Simulation summary

According to r2SCAN, Ir2ZrIn intermetallic [R-3m, No. 166] has a maximum on-site magnetic moment of 0.50 μ_B, a magnetisation μ_0M of 0.16 T, an abs(P(E_F)) of 55 % and an energy of the lowest non-ferromagnetic order relative to the ferromagnetic state of 10.6 meV per magnetic atom. At the HSE06 level, Mg2V4O9 (magnesium vanadium oxide) [C2/c, No. 15] shows a maximum on-site magnetic moment of 1.48 μ_B, a magnetisation μ_0M of 0.47 T and an energy of the lowest non-ferromagnetic order relative to the ferromagnetic state of 2 meV per magnetic atom. According to r2SCAN+U, SnV3O9 (tin vanadium oxide) [Cc, No. 9] (remark: the magnetic order is undecided) has a maximum on-site magnetic moment of 0.71 μ_B, a magnetisation μ_0M of 0.07 T and an energy of the lowest non-ferromagnetic order relative to the ferromagnetic state of -1 meV per magnetic atom. According to r2SCAN, Na2Ti2As2O [I4/mmm, No. 139] has a maximum on-site magnetic moment of 0.49 μ_B, a magnetisation μ_0M of 0.00 T and an energy of the lowest non-ferromagnetic order relative to the ferromagnetic state of -20 meV per magnetic atom. According to r2SCAN, Sc6CoSb2 (scandium cobalt antimonide) [P-62m, No. 189] has a maximum on-site magnetic moment of 1.08 μ_B, a magnetisation μ_0M of 0.20 T, an abs(P(E_F)) of 39 % and an energy of the lowest non-ferromagnetic order relative to the ferromagnetic state of 64 meV per magnetic atom. According to r2SCAN, Mg2CoGa3 intermetallic [Cmcm, No. 63] (remark: the magnetic order is undecided) has a maximum on-site magnetic moment of 0.77 μ_B, a magnetisation μ_0M of 0.00 T, an abs(P(E_F)) of 0.00 % and an energy of the lowest non-ferromagnetic order relative to the ferromagnetic state of -3 meV per magnetic atom. According to r2SCAN, Yb2V2O7 (ytterbium vanadium oxide) [Fd-3m, No. 227] has a maximum on-site magnetic moment of 0.77 μ_B, a magnetisation μ_0M of 0.00 T and an energy of the lowest non-ferromagnetic order relative to the ferromagnetic state of -4 meV per magnetic atom. Experiment gives it a net moment of 0.482 μB/atom (give or take 0.1, at 4.2 K, by bulk magnetic measurements). According to r2SCAN+U, KUO3 [Pm-3m] has a maximum on-site magnetic moment of 0.93 μ_B, a magnetisation μ_0M of 0.00 T and an energy of the lowest non-ferromagnetic order relative to the ferromagnetic state of -16 meV per magnetic atom. As measured, KUO3 (Pm-3m) has an ordered moment of 0.2 μB (for U, low-temperature neutron powder diffraction). According to r2SCAN+U, KNaMnO2 (potassium sodium manganese oxide) [C2/m, No. 12] has a maximum on-site magnetic moment of 3.82 μ_B, a magnetisation μ_0M of 0.00 T and an energy of the lowest non-ferromagnetic order relative to the ferromagnetic state of -121 meV per magnetic atom. At the r2SCAN level, Fe8Co3 intermetallic [C2/m, No. 12] shows a maximum on-site magnetic moment of 2.96 μ_B, a magnetisation μ_0M of 2.50 T, an abs(P(E_F)) of 14 % and an energy of the lowest non-ferromagnetic order relative to the ferromagnetic state of 156 meV per magnetic atom. At the r2SCAN level, Zr3Fe4Ge4 (zirconium iron germanide) [Immm, No. 71] shows a maximum on-site magnetic moment of 2.43 μ_B, a magnetisation μ_0M of 0.00 T, an abs(P(E_F)) of 0.00 % and an energy of the lowest non-ferromagnetic order relative to the ferromagnetic state of -8 meV per magnetic atom. At the r2SCAN level, SrAcCrO4 (strontium actinium chromium oxide) [I4mm, No. 107] shows a maximum on-site magnetic moment of 2.31 μ_B, a magnetisation μ_0M of 0.00 T and an energy of the lowest non-ferromagnetic order relative to the ferromagnetic state of -91 meV per magnetic atom. According to r2SCAN, Fe2CoAl intermetallic [P4/nmm, No. 129] has a maximum on-site magnetic moment of 2.79 μ_B, a magnetisation μ_0M of 1.55 T, an abs(P(E_F)) of 19 % and an energy of the lowest non-ferromagnetic order relative to the ferromagnetic state of 112 meV per magnetic atom. According to r2SCAN, Ba6PtAg [C2] (remark: the magnetic order is undecided) has a maximum on-site magnetic moment of 0.01 μ_B, a magnetisation μ_0M of 0.02 T and an abs(P(E_F)) of 25 %. At the r2SCANh level, YMoF6 (yttrium molybdenum fluoride) [R-3, No. 148] shows a maximum on-site magnetic moment of 1.74 μ_B, a magnetisation μ_0M of 0.00 T and an energy of the lowest non-ferromagnetic order relative to the ferromagnetic state of -3 meV per magnetic atom. According to r2SCAN, InCrTeO6 [P321, No. 150] (remark: the magnetic order is undecided) has a maximum on-site magnetic moment of 2.42 μ_B, a magnetisation μ_0M of 0.11 T and an energy of the lowest non-ferromagnetic order relative to the ferromagnetic state of -4 meV per magnetic atom.